Sc2HfRh9 (space group P4/mmm) by DFT-r2SCAN → wavelength (dip in reflectance) 470 nm, reflectance (dip in reflectance) 46 %
CdCs₂GeCl₆ (space group #225) by r2SCAN+rVV10 → mean Bader charge (Cs) 0.88 e, mean Bader charge (Cd) 1.21 e, mean Bader charge (Ge) 1.22 e, mean Bader charge (Cl) -0.70 e
C₆H₉NO₆ (space group #9) by r2SCAN+rVV10 → volume 8 Å³/atom; vs lab value: volume 8.66 Å³/atom (294 K, diffraction)
Ga₂RuCo (space group #123) by DFT-r2SCAN → states at the Fermi level per eV per atom of its element (Co 3d) 0.45, states at the Fermi level per eV per atom of its element (Ru 4d) 0.39, states at the Fermi level per eV per atom of its element (Ga 4s) 0.006, states at the Fermi level per eV per atom of its element (Ga 4p) 0.11
Au₂CaGeSe₂S₂ (space group #5) by r2SCAN+rVV10 → electron mass within layers 0.26 m_e, electron density of states mass 0.33 m_e, effective density of conduction states at 300 K 4.8e+18 per cm³, distance to the next conduction band 1.33 eV, hole mass 0.60 m_e, hole mass within layers 0.65 m_e
Al₄Ir₅Ti (space group #123) by DFT-r2SCAN → elastic constant (C11) 459 GPa, elastic constant (C12) 124 GPa, elastic constant (C13) 177 GPa, elastic constant (C33) 383 GPa, elastic constant (C44) 126 GPa, elastic constant (C66) 127 GPa
barium thiosilicate (Ba₂SiS₄) (space group #14) by DFT-r2SCAN → r2SCAN gap without the coupling 3.41 eV
TmYAg2Se4 (space group Cmm2) by DFT-r2SCAN → nearest neighbours (Ag–Se) 2.70 Å, nearest neighbours (Tm–Se) 2.82 Å, nearest neighbours (Y–Se) 2.86 Å
Na2Cu2S3 (space group C2/m) by DFT-r2SCAN → interband ε2 (0.5 eV) 14, interband ε2 (0.75 eV) 5.9, interband ε2 (1 eV) 2.7, interband ε2 (1.25 eV) 1.6, interband ε2 (1.5 eV) 1.3, interband ε2 (2 eV) 3.2
LiRbSeF₆ (space group #149) by DFT-r2SCAN → hole mass (in the ab plane) 13 m_e, hole mass (along c) 33 m_e
Ac₃CeCs₄Se₈ (space group #166) by r2SCAN+rVV10 → energy above hull 4 meV/atom, cohesive energy 4.62 eV/atom, density 5.51 g/cm³, formation energy with spin-orbit coupling -2.077 eV/atom
HgMnSe₂O₈ (space group #12) by r2SCAN+U → mean electron effective mass 0.48 m_e